Computed values

Formula, Space group, Method, Calculated min. direct gap [eV], measured
SrSiN2, #122, r²SCAN, 3.951, "SrSiN2 (P21/c): band gap = 4.2 eV (powder, diffuse reflectance)"